Computed values

* MnMoH (P3m1): PET-OMat-S (machine-learned potential) average volume per atom 9.6 Å³/atom
* Zr2HfSiO8 (#47), under an applied pressure of 7.5 GPa: mBJ electron effective mass 0.76 mₑ
* Al3BN4 (P3m1): GW (G0W0 from PBE) calculated electronic band gap 6.01 eV
* HgBaGeSe4 (#40): PET-MAD-S 1.6 (machine-learned potential) average volume per atom 30.7 Å³/atom; vs measured: volume = 29.65 Å³/atom (153 K, diffraction)